Measurements on unstrained SnO2 (P42/mnm) find a volume of 11.92 Å³/atom (diffraction).
Task: estimate the PET-MAD-S 1.6 (machine-learned potential) result for tetragonal rutile SnO2 (+0.75% biaxial strain in the (100) plane).
Answer: average volume per atom 12.2 A^3/atom

Task: estimate the SevenNet-l3i5 (machine-learned potential) result for In4AsBi3 (space group R3m, rhombohedral).
Answer: lowest zone-center optical phonon frequency (negative if imaginary) 20.87 1/cm

Task: estimate the GFN1-xTB (tight binding) result for Si2Ge3C (space group Imm2, orthorhombic) (at 20 GPa).
Answer: lowest zone-center optical phonon frequency (negative if imaginary) -52.21 1/cm

Task: estimate the AM05 result for Co2Pt8ZnCd (space group I4/mmm, tetragonal) (remark: doubtful: it includes the strain energy of another functional's geometry).
Answer: formation energy -0.15 eV atom⁻¹